Simulation summary

According to r²SCAN, a (101)-oriented Hf3Si2 surface in P4/mbm (slab thickness = 6.4 Å) has a surface energy of 2.50 J/m².

According to GGA-PBEsol, a (100)-oriented Cu2MnNi surface in I4/mmm (slab thickness = 7.0 Å) has a density of states within about 0.2 eV of the Fermi level of 0.610 states/eV per atom, a spin polarisation near the Fermi level of -37.72 % and a largest spin moment on one atom of 3.861 μB.

At the r²SCAN level, BaO8Tl2W2 in R-3m (remark: doubtful: two programs disagree under PBEsol) shows a formation energy of -2.26 eV per atom.

At the SevenNet-l3i5 (machine-learned potential) level, Ag substituting for Cu (12-fold site) in Hf3Cu4Si2 in P-62m (1 in 12) shows a substitution energy of 0.46 eV.

According to GGA-PBEsol, Mn incorporated on the Al sublattice (MnAl) (site 1 of 3) in Al2Ti in Cmmm (1 out of 24) (remark: doubtful) has a net spin moment of the cell of 1.883 μB.

At the r2SCAN+D3(BJ) level, an isolated sheet of Br2CdI2Pb in C2/m (4 monolayers) shows an ionization energy of 6.67 eV.

At the r²SCAN level, Fe8GeSi3Zr2 in Amm2 (remark: doubtful) shows a formation energy of -0.35 eV per atom.

According to RS-DDH, O incorporated on the Cl sublattice (OCl) (site 4 of 4) in Cl4CuLi3 in R3m (1 out of 16) has a calculated gap between filled and empty levels of 0.000 eV, a net spin moment of the cell of 1 μB and a largest spin moment on one atom of 0.384 μB.

At the HSE level, a (110)-oriented AuZnZr2 surface in P4/mmm (slab thickness = 6.6 Å) (remark: doubtful: it includes the strain energy of another functional's geometry) shows a surface energy of 1.58 J/m².

At the HSE level, AlC2Nb4Zn in P-6m2 shows a density of states within about 0.4 eV of the Fermi level of 0.357 states/eV per atom.

At the SevenNet-0+D3(BJ) (machine-learned potential) level, Se2Y in P-1 (remark: doubtful: it relaxed to a cell whose proportions differ from the given one's by over 8%) shows a volume of 26.0 Å³ per atom.

According to mBEEF, an isolated sheet of ClSbSe has an ionization energy of 6.38 eV.

At the GGA-PBEsol level, a neutral Br vacancy (6-fold site) in Na3Tl2Br5 in C2/m (30-atom cell) shows a net spin moment of the cell of 1 μB and a largest spin moment on one atom of 0.118 μB.

According to GGA-PBEsol, a (001)-oriented MgN3Zr2 surface in Pnma (slab thickness = 14.3 Å) has a density of states within about 0.2 eV of the Fermi level of 0.209 states/eV per atom.

According to HSE, Ag4Cd2SeSn2Te7 in Cm (pair in the far arrangement) has a lattice constant a of 27.32 Å, a lattice constant b of 9.130 Å, a lattice constant c of 9.073 Å and a shortest distance between the two Se atoms of 7.867 Å.

According to r²SCAN, Bi substituting for Se in CdHgSe2 in I-42d (1 in 16) has a lattice constant a of 6.131 Å, a lattice constant c of 12.61 Å, a mean distance from the doped site to its 4 nearest neighbours of 2.834 Å and a change in volume per atom of 1.437 %.

At the r2SCAN+rVV10 level, the (001) surface of wolframite-type MgMoO4 in P2/c (9.8 Å film) shows a calculated band gap of 3.42 eV. Experiment gives bulk MgMoO4 (C2/m) a band gap of 4.97 eV (single crystal, optical absorption edge).

At the HISS level, Cl6MgMn2 in C2/m (remark: not the ground state; doubtful) shows an electron effective mass of 1.13 electron masses.

At the r²SCAN level, Ge2Si3C3 in Pm shows a density of states within about 0.4 eV of the Fermi level of 0.168 states/eV per atom.

According to r²SCAN, a (10-10)-oriented CrI6LiRb2 surface in P-3m1 (slab thickness = 6.8 Å) has a largest spin moment on one atom of 3.199 μB.

According to HSE, a neutral Nb vacancy (VNb) in NbRb3Se3Te in R3m (calculated in a cell of 32 atoms) has a calculated widest gap near the Fermi level of 1.155 eV, a calculated gap between filled and empty levels of 1.155 eV, a net spin moment of the cell of 1 μB and a largest spin moment on one atom of 0.369 μB.

According to r²SCAN, Ag substituting for Cu (13-fold site) in TaCu3 in P4/mmm (1 in 24) has a density of states within about 0.4 eV of the Fermi level of 0.570 states/eV per atom.

According to SevenNet-l3i5+D3(BJ) (machine-learned potential), GeO8Sc4 in C2/m has a formation energy of -3.09 eV per atom.

According to HSE, a (11-20)-oriented AlAs4In3 surface in P3m1 (slab thickness = 8.4 Å) has a mean distance to the nearest neighbour of 2.548 Å, a distance between the film's outermost nuclei of 7.014 Å and a shortest distance between two atoms of 2.412 Å.

According to r²SCAN, In substituting for Al in Al in I4/mmm (1 in 36) has a density of states within about 0.4 eV of the Fermi level of 0.348 states/eV per atom.

At the HSE06+BSE level, PRhSe in P213 shows a median energy of the optical transitions of 3.637 eV.

At the GGA-PBEsol level, a (100)-oriented Ag3Te surface in I4/mmm (slab thickness = 10.7 Å) shows a density of states within about 0.2 eV of the Fermi level of 0.182 states/eV per atom.

According to r2SCAN+SOC, a (100)-oriented MgPd2 surface in Pnma (slab thickness = 10.9 Å) has a work function of 4.32 eV.

According to HSE, the (101) surface of Ba3Mg2 in P4/mmm (12.6 Å film) has a density of states within about 0.2 eV of the Fermi level of 0.980 states/eV per atom.

At the HSE level, O3SeSr in Pnma shows a volume of 15.5 Å³ per atom. In experiments on O3SeSr (P21/m), the volume is 15.29 Å³/atom (295 K, diffraction).

According to optB86b-vdW, a (100)-oriented AuSb surface in Pnma (slab thickness = 12.3 Å) has a calculated band gap of 0.00 eV.

According to HSE, MoNi2Si3 in Pmc21 has a density of states within about 0.4 eV of the Fermi level of 0.170 states/eV per atom.